Formula & Space group & Case & Method & Remark & Result & experiment \\
\hline
tetragonal FeAu$_2$Sb (iron gold antimonide) & No. 139 & - & HSE & not the ground state; doubtful & formation energy from the elements 0.09 eV/atom & - \\
tetragonal PbGaAlS$_4$ (lead gallium aluminum sulfide) & No. 125 & - & HSE & - & mean atomic volume 23.6 Å³/atom & - \\
trigonal VTi$_2$SiC$_4$ & No. 156 & - & MACE-MPA-0 (machine-learned potential) & - & minimum optical phonon frequency ω$_{min}$ at the Γ point (imaginary modes negative) 83.66 1/cm & - \\
tetragonal Ni$_2$GaAl intermetallic & No. 123 & - & r²SCAN & - & ρ$_{calc}$ 7.518 g/cm3; average distance from each atom to its closest neighbor 2.485 Å; lattice parameter along the a axis 2.891 Å; mean distance between the nickel site and the 8 closest atoms 2.486 Å & - \\
tetragonal TaOsRh$_2$ intermetallic & No. 123 & - & HSE & doubtful: differences from other cells or methods may come from unequal k-meshes, smearings or other settings & G$_{Hill}$ 188.5 GPa; Hill-averaged Young's modulus 473.1 GPa; elastic stiffness c11 484.0 GPa; elastic stiffness c12 281.8 GPa; elastic stiffness c13 208.1 GPa; elastic stiffness c33 530.5 GPa & - \\
NiAs-type BaO & P63/mmc & -1% biaxial strain in the (10-10) plane & HSE & - & computed band gap 3.75 eV & unstrained BaO (Fm-3m): band gap = 4.2 eV (single crystal) \\
tetragonal InMnSn intermetallic & No. 129 & - & r²SCAN & - & lattice parameter along the a axis 4.529 Å; lattice constant c 6.497 Å; ρ$_{calc}$ 7.189 g/cm3; average distance from each atom to its closest neighbor 2.869 Å; mean interatomic distance between indium and its 9 nearest neighbouring atoms 3.048 Å & - \\
tetragonal LiCa$_2$PSe & No. 123 & -4.5% equibiaxial strain in (001), other strain components zero & DFT-LDA & - & strain energy 49.63 meV/atom; mean in-plane stress σ$_∥$ (positive = tensile) -8.020 GPa & - \\
K3TaS2Se2 & Fmm2 & - & r²SCAN & - & static k value 7.3 & - \\
rhombohedral MgMnC$_2$O$_6$ & No. 148 & - & GGA-PBEsol & - & net spin moment 0.50 μB/atom & - \\
rhombohedral Ag$_5$Pd intermetallic & No. 155 & - & r²SCAN & - & lattice parameter along the a axis 4.976 Å; lattice constant c 14.14 Å; ρ$_{calc}$ 10.61 g/cm3; average distance from each atom to its closest neighbor 2.867 Å & - \\
Cd3ZnSTe3 & R3m & -1.5% biaxial strain in the (11-20) plane & GGA-PBEsol & without LO-TO splitting & ω$_{max}$(Γ) 274 1/cm & - \\
wolframite-type magnesium molybdate & - & at p = 4 GPa & r²SCAN & - & minimum optical phonon frequency ω$_{min}$ at the Γ point (imaginary modes negative) 121.1 1/cm; average high-frequency dielectric constant 4.539; static refractive index n(0) averaged over directions 2.131 & MgMoO4 (C2/m) at ambient pressure: refractive index = 1.82 (powder, at 589 nm, least principal value, grain immersion in white light) \\
tetragonal Ba$_4$LiZn intermetallic & No. 123 & - & HSE & - & B$_0$ 11 GPa & - \\
Rb2PtS2 & Immm & on the lattice of K2PtS2 & GGA-PBEsol & without LO-TO splitting & ω$_{max}$(Γ) 366 1/cm & - \\
BiSb3Te4S2 & Pm & - & r2SCAN+D3(BJ) & - & hole eff. mass (directional harmonic avg.) 0.141 m0; frequency of the highest optical mode at Γ in the computed cell 209.6 1/cm; ΔE$_{mix}$ vs. R$\bar{3}$m Bi$_2$Te$_2$S and R$\bar{3}$m Sb$_2$Te$_2$S 1.886 meV/atom & - \\
rhombohedral Ga$_3$Al$_2$P$_2$Sb$_3$ & No. 160 & shear strain of +4.5% between the [11$\bar{2}$0] and [1$\bar{1}$00] directions & HSE & - & computed E$_g$^dir 0.583 eV; strain energy 7.062 meV/atom; τ 1.984 GPa & - \\
MnCoAl & P4/nmm & - & optB88-vdW+SOC & - & net spin moment 0.50 μB/atom & - \\
Cd5Se3Te2 & Imm2 & -0.8% biaxial strain in the (010) plane & PET-OMAD-S+D3(BJ) (machine-learned potential) & - & strain energy 0.837 meV/atom; mean in-plane stress σ$_∥$ (positive = tensile) -0.562 GPa & - \\
2H-tin disulfide & - & +1.6% [11$\bar{2}$0] uniaxial strain, lateral dimensions fixed & r2SCAN+D3(BJ) & - & computed band gap 1.62 eV & unstrained SnS2 (P-3m1): optical gap = 2.29 eV (300 K, piezoreflectance) \\
trigonal La$_3$YS$_6$ (lanthanum yttrium sulfide) & No. 156 & - & HSE & - & computed band gap 3.03 eV & - \\
orthorhombic La$_2$Ag$_4$ZnIn$_3$ intermetallic & No. 38 & shear strain of +2.25% between the [100] and [010] directions & r²SCAN & - & average distance from each atom to its closest neighbor 2.789 Å; shortest La–neighbor distance in the first coordination shell 3.453 Å; distance from La to its farthest first-shell neighbor 4.228 Å & - \\
tetragonal AgCd$_2$AlO$_4$ (silver cadmium aluminum oxide) & No. 121 & - & PBEsol+U & - & mean atomic volume 14.3 Å³/atom & - \\
trigonal Al$_2$BP$_3$ & No. 156 & (0001)-plane biaxial strain: -0.5% & TASK & - & computed E$_g$^dir 1.973 eV & - \\